According to r2SCAN+D3(BJ)-ATM+SOC, Ta$_{2}$NbN$_{3}$ [R32] has a highest Gamma-point phonon wavenumber of the calculated cell of 593.8 cm-1 and a ΔH$_{mix}$ relative to TaN (P-6m2) and NbN (P-6m2) of -1.207 meV/atom.
At the PBEsol level, HfSnGe2O8 [I-4m2] shows a volumetric mass density of 6.848 g/cm^3, a ⟨d$_{NN}$⟩ of 1.811 Å, a lattice parameter along the a axis of 6.627 Å, a unit cell dimension c of 6.300 Å and a Ge–neighbour distance averaged over the 4 closest atoms of 1.754 Å.
At the PBEsol level, ordered ZnSe$_{0.5}$S$_{0.5}$(11-20) [P3m1] (t$_{film}$ = 5.8 Å) shows an electron affinity of 3.52 eV.
According to PBE+rVV10L, NbSSe [Pm] has a N(E) within ~0.2 eV of E$_{F}$ of 0.787 states/eV per atom.
At the PBEsol level, InAl$_{2}$P$_{3}$(100) [Imm2] (t$_{film}$ = 4.0 Å) shows a surface formation energy of 0.72 J/m^2.
At the r2SCAN level, a two-dimensional structure of ordered GaSe$_{0.5}$S$_{0.5}$ shows a mean in-plane stiffness (2D Young's modulus) of 82.73 N/m.
At the PET-MAD-S 1.6 (machine-learned potential) level, rutile TiO2 [P42/mnm] shows a volume per atom of 10.4 Å^3/atom. As measured, it has a volume of 10.38 Å³/atom (diffraction).
At the PBEsol+D3 level, a neutral germanium vacancy (V$_{\mathrm{Ge}}$) (site 1 of 5) in ordered Si$_{0.5}$Ge$_{2.5}$N$_{4}$ [Pm] (28 atoms/cell) (remark: doubtful: the moment doesn't fit the electron count, so bands are partly filled on this k-mesh) shows a total magnetization of the cell of 3.603 Bohr magnetons and a largest local magnetic moment (spin contribution) of 0.875 Bohr magnetons.